Calculated properties

ordered NiS₀.₅Se₀.₅ (P6̄m2), P = 4.5 GPa by DFT (PBEsol) -> density of states N(E) averaged over approximately E_F ± 0.2 eV 0.597 states/eV per atom, mean Fermi speed 3.909 10⁵ m/s
Cu6 Ga1 Sn1 (Pmm2), -0.8% (001) biaxial strain by DFT (PBE) (remark: doubtful: the k-mesh, or the interpolation on it, may be too coarse) -> density of states N(E) averaged over approximately E_F ± 0.2 eV 0.274 states/eV per atom
Fe1 Ni1 (P2/m), sheared by +0.75% between the [100] and [010] axes by DFT (PBE) -> density of states N(E) averaged over approximately E_F ± 0.2 eV 0.815 states/eV per atom, spin polarization near E_F -60.00 %, maximum atom-resolved spin moment 2.651 μB, E_strain 0.177 meV atom⁻¹, shear component of the stress tensor 0.665 GPa [lab value: unstrained Fe1 Ni1 (alloy, Fm-3m): ordered moment 2.6 μB (for Fe, neutron diffuse scattering)]
C1 N1 Nb1 Ta1 (P3m1), +1.2% (0001) biaxial strain by DFT (PBE) -> density of states N(E) averaged over approximately E_F ± 0.2 eV 0.424 states/eV per atom, mean Fermi speed 4.590 10⁵ m/s